compound	symmetry	system	method	remark	top zone-centre optical mode [cm⁻¹]	experimental value
BAlN2	P-6m2, no. 187	-	DFT-PBEsol	without LO-TO splitting	1113	-
L21 AlFe2Nb	-	-0.75% biaxial strain in the (001) plane	DFT-PBE	without LO-TO splitting	342	-
copper indium scandium oxide (Cu2InScO4)	P-3m1, no. 164	on the lattice of Cu2InAlO4	MACE-MPA-0 (machine-learned potential)	without LO-TO splitting	763	-
w-BN	P63mc, no. 186	-	DFT (LDA)	without LO-TO splitting	1133	BN (hexagonal, AA' stacking, P63/mmc): highest zone-centre phonon 1366 cm⁻¹ (Raman spectroscopy)
In2AlAsSb2	Imm2	-	DFT-PBE	without LO-TO splitting	303	-
cubic perovskite SnKI3	Pm-3m, no. 221	at 8 GPa	DFT (LDA)	doubtful: the k-mesh, or the interpolation on it, may be too coarse; without LO-TO splitting	160	-
ordered Ga0.25Al0.75N	P-43m, no. 215	at 8 GPa	DFT-PBEsol	without LO-TO splitting	735	-
magnesium iron vanadium oxide (Mg2FeVO6)	P4/mmm, no. 123	-	PET-OMat-S (machine-learned potential)	without LO-TO splitting	767	-
neodymium nickel gold silicide (NdNiAuSi3)	P-6m2, no. 187	-	MACE-MPA-0 (machine-learned potential)	without LO-TO splitting	385	-
ordered Mg0.5Hg0.5S	P-4m2, no. 115	-	PET-OMat-S (machine-learned potential)	without LO-TO splitting	332	-
intermetallic CoNiAl2	P4/mmm, no. 123	+1.2% biaxial strain in the (100) plane	DFT-PBEsol	without LO-TO splitting	375	-
SC16 CuBr	-	at 4 GPa	GFN1-xTB (tight binding)	without LO-TO splitting	221	CuBr (F-43m) at ambient pressure: highest zone-centre phonon 135 cm⁻¹ (77 K, inelastic neutron scattering)
B1 LuSe	-	-	PET-OMat-S (machine-learned potential)	without LO-TO splitting	182	-
lithium oxide (Li2O)	Pn-3m, no. 224	at 2 GPa	DFT (LDA)	without LO-TO splitting	828	Li2O (antifluorite, Fm-3m) at ambient pressure: highest zone-centre phonon 520 cm⁻¹ (powder, Raman spectroscopy)
CoSbS	P213, no. 198	-0.8% biaxial strain in the (001) plane	DFT-PBEsol	without LO-TO splitting	357	-
wurtzite HgS	-	-2.4% uniaxial strain along [11-20]	DFT-PBE	without LO-TO splitting	268	unstrained HgS (P3121): highest zone-centre phonon 342 cm⁻¹ (Raman and infrared spectroscopy)
intermetallic TiW	Cmmm, no. 65	-1% biaxial strain in the (001) plane	EAM (force field)	without LO-TO splitting	286	-
Ge	-	-	DFT (LDA)	without LO-TO splitting	294	highest zone-centre phonon 301 cm⁻¹ (Raman spectroscopy)
FeAu3	Pm-3m	-	WC	not the ground state; without LO-TO splitting	187	-
Pb2SbI	P3m1, no. 156	-	DFT-PBE	without LO-TO splitting	111	-
In6P3As2Sb	P-4m2, no. 115	-	SevenNet-l3i5 (machine-learned potential)	without LO-TO splitting	318	-
intermetallic MoRu	P-6m2, no. 187	-	DFT-PBEsol	without LO-TO splitting	164	-
Hg2PbSSe2	P-3m1, no. 164	-	DFT-PBE	without LO-TO splitting	169	-
AgCsFCl	P4/mmm, no. 123	-	PET-MAD-S 1.6 (machine-learned potential)	without LO-TO splitting	338	-